When NaRhSe2 in R-3m is calculated with DD-r2SCANH, the calculated direct band gap is 1.464 eV.
We ran LDA on Ca5P8 in C2/m and found that its m_e* is 0.48 mₑ.
When Nb3Ru5Ir4 in Pmmm is calculated with MACE-MPA-0 (machine-learned potential) (remark: without LO-TO splitting), the highest Γ-point phonon frequency is 203 cm⁻¹.
When Te3Se4 in C2/m is calculated with HSE06+D3(BJ) (remark: doubtful), the calculated direct band gap is 0.590 eV.
In experiments on YP (Fm-3m), the volume is 22.57 Å³/atom (diffraction). When rock-salt YP is calculated with PET-MAD-S 1.6 (machine-learned potential), the cell volume per atom is 23.0 Å³ per atom.
When CoAg4Al3 in R3m (ferromagnetically ordered) is calculated with r²SCAN, the cell volume per atom is 15.5 Å³ per atom.
We ran HSEsol on Co2NiGe in P4/mmm and found that its average DOS within approximately ±0.2 eV of the Fermi level is 0.323 states/eV per atom, its near-E_F spin polarization is -24.49 % and its maximum local spin moment is 2.190 Bohr magnetons.
We ran optB88-vdW on ZrV2S in Cmcm (remark: doubtful: it includes the strain energy of another functional's geometry) and found that its formation energy from the elements is -0.77 eV per atom.
We ran SOGGA on NbTi2S2Se4 in P3m1 (remark: doubtful: it includes the strain energy of another functional's geometry) and found that its formation energy from the elements is -1.02 eV per atom.
We ran GW (G₀W₀@r2SCAN) on Cd6TiO8 in Fm-3m (at p = 2 GPa) and found that its calculated bandgap energy is 1.35 eV.
When CrFeH in Pmma is calculated with RPA@PBEsol (remark: doubtful: it includes the strain energy of another functional's geometry), the formation energy from the elements is 0.10 eV per atom.
We ran EAM (force field) on CoNi3Ag4 in R3m and found that its wavenumber of the lowest-lying optical phonon at the Brillouin zone centre (negative if imaginary) is 34.71 cm⁻¹.
When ScNi6Bi in P4/mmm is calculated with r²SCAN, the cell volume per atom is 13.0 Å³ per atom.
We ran PBEsol on YPd2Mg3 in P6/mmm and found that its elastic stiffness coefficient c33 is 145.8 GPa, its elastic stiffness coefficient c44 is 41.98 GPa, its Poisson's ratio from the Hill-averaged bulk and shear moduli is 0.297, its aggregate compressional wave velocity V_P is 4.835 km/s, its polycrystalline transverse sound velocity is 2.599 km/s and its Debye temperature Θ_D from the average sound velocity is 320.6 K.
We ran PET-OMat-S (machine-learned potential) on Sr5CaAl4 in P4/mmm (remark: without LO-TO splitting) and found that its highest Γ-point phonon frequency is 175 cm⁻¹.
We ran mBJ on HAlSeO5 in C2/c and found that its m_e* is 0.66 mₑ.